First-principles data

| compound | symmetry | case | experiment | method | remark | result |
|---|---|---|---|---|---|---|
| orthorhombic LaPd | Cmcm | - | - | r²SCAN | - | density 7.95 g/cm3; E_hull (compound itself excluded from the hull) -59 meV/atom; atomisation energy per atom 4.86 eV/atom; density of states at the Fermi energy 0.71 per eV per atom |
| orthorhombic Cu3VO6 | Cmc21 | - | - | r²SCAN | - | max. atomic moment 0.64 μB; magnetization 0.00 T; FM stabilisation energy against the most favourable competing order -2 meV per magnetic atom |
| monoclinic USbSe4 | P21/m | - | - | r2SCAN+rVV10 | - | ΔHf -0.80 eV/atom |
| cubic HfPd3(111) surface | Pm-3m | - | - | r²SCAN | - | workfunction 4.82 eV |
| β-diniobium carbide | P-31m | phosphorus interstitial (P_i) | - | r²SCAN | - | change in total magnetic moment of the cell on adding one P atom 0.00 μB |
| tetragonal CaSi2 (calcium disilicide) | I41/amd | spin polarisation off | CaSi2 (P-3m1): volume = 22.25 Å³/atom (diffraction) | r²SCAN | - | mean atomic volume 20.4 Å³ per atom |
| orthorhombic ZrCuSn(112) surface | Pnma | - | - | r2SCAN+rVV10 | - | workfunction 4.33 eV |
| monoclinic TmBiTe3 | P21/m | - | - | r2SCAN+D4 | 4f moments left out | net magnetization 0.00 μ_B/atom |
| CuZn2AlS4 | I-42m | - | - | HSE06 | - | ΔHf -0.98 eV/atom |
| tetragonal AgCd2AlSe4 | I-42m | - | - | r2SCAN+rVV10 | - | density 5.33 g/cm3; E_hull (compound itself excluded from the hull) -1 meV/atom; atomisation energy per atom 3.26 eV/atom |
| natisite-type lithium titanium silicate | - | - | - | r2SCAN+rVV10 | - | ΔHf -2.99 eV/atom |
| orthorhombic NaInS2 | Pna21 | - | NaInS2 (R-3m): volume = 20.76 Å³/atom (diffraction) | r²SCAN | - | mean atomic volume 26.9 Å³ per atom |